At the HSE06 level, orthorhombic Cs2Te5 (Cmcm, #63) shows a calculated energy band gap of 0.91 eV.
According to r2SCAN, monoclinic K4B5N5F4 (Pc, #7) has a calculated energy band gap of 5.25 eV.
According to HSE06, monoclinic NaBaInAs2 (C2/m, #12) has a calculated energy band gap of 1.61 eV.
At the HSE06 level, trigonal Mo2PoO8 (P3m1, #156) shows a calculated energy band gap of 4.36 eV.
In experiments on RhAsS (phase not stated), the band gap is 1.2 eV. According to HSE06, RhAsS (Pmn21) has a calculated energy band gap of 0.83 eV.
At the HSE06 level, K2AuSb (R3m) shows a calculated energy band gap of 0.00 eV.
At the r2SCAN+D3 level, hexagonal Y(NH2)3 (P63, #173) shows a calculated energy band gap of 3.04 eV.
According to r2SCAN, cubic Sc3BCl3 (Pm-3m, #221) has a calculated energy band gap of 0.00 eV.
According to PBEsol, Ti2SiC MAX phase has a calculated energy band gap of 0.00 eV.
At the HSE06 level, triazine-based graphitic C3N4 (P-6m2, #187) shows a calculated energy band gap of 2.97 eV.
At the G0W0 with spin-orbit coupling level, trigonal PbNb2O6 (P-3, #147) shows a calculated energy band gap of 3.96 eV.
According to HSE06+D3, monoclinic Hf5Se2S13 (P21/m, #11) has a calculated energy band gap of 1.56 eV.
At the PBE level, rhombohedral CaZr2TaP4 (R-3m, #166) shows a calculated energy band gap of 0.00 eV.
Experiment gives CdIn2Te4 (I-4) a band gap of 1.15 eV (indirect). At the rev-vdW-DF2 level, defect chalcopyrite CdIn2Te4 shows a calculated energy band gap of 0.70 eV.
According to HSE06, orthorhombic ZnInSbTe (Pmn21, #31) has a calculated energy band gap of 1.06 eV.
Experimentally, SnS (Pnma) has a band gap of 1.1 eV (herzenbergite, indirect). At the vdW-DF-cx level, orthorhombic SnS (Pnma, #62) shows a calculated energy band gap of 0.10 eV.
According to r2SCAN, Cs9Au2 (R-3) has a calculated energy band gap of 0.00 eV.
When Ca2V2O7 (P-1) is measured, the band gap is 2.67 eV (powder, UV-visible absorption edge). According to r2SCAN, monoclinic Ca2V2O7 (C2/m, #12) has a calculated energy band gap of 3.61 eV.
At the HSE06 level, CdAsS3 (C2/m) shows a calculated energy band gap of 2.57 eV.
According to HSE06, Rb4P21I (Cmcm) has a calculated energy band gap of 1.90 eV.
At the r2SCAN level, monoclinic TaPt3 (P21/m, #11) shows a calculated energy band gap of 0.00 eV.
At the r2SCAN level, orthorhombic Ca2C (Pnma, #62) shows a calculated energy band gap of 1.12 eV.
In experiments on Li2WO4 (R-3), the optical gap is 4.1 eV (direct allowed Tauc fit, UV-Vis Kubelka-Munk Tauc plot). At the HSE06 level, Li2WO4 (P2/c) shows a calculated energy band gap of 4.87 eV.
At the HSE06 level, BaCdTe2 (Cmc21) shows a calculated energy band gap of 1.93 eV.
According to r2SCAN, orthorhombic HfZrRu2H6 (Amm2, #38) has a calculated energy band gap of 0.00 eV.
According to HSE06, cubic NaCu3TiSe4 (P-43m, #215) has a calculated energy band gap of 2.39 eV.
At the HSE06 level, 2H-CuAlO2 (P63/mmc, #194) shows a calculated energy band gap of 3.50 eV.
According to PBEsol, rhombohedral MoZn9 (R-3m, #166) has a calculated energy band gap of 0.00 eV.
At the HSE06 level, BaGaSbO (R3m) shows a calculated energy band gap of 1.29 eV.
According to HSE06, orthorhombic K4BaV2S8 (Ibam, #72) has a calculated energy band gap of 2.50 eV.
According to r2SCAN, orthorhombic SrCdZnO3 (Cmcm, #63) has a calculated energy band gap of 1.80 eV.
According to HSE06, TlSnBr2F (Imm2) has a calculated energy band gap of 3.61 eV.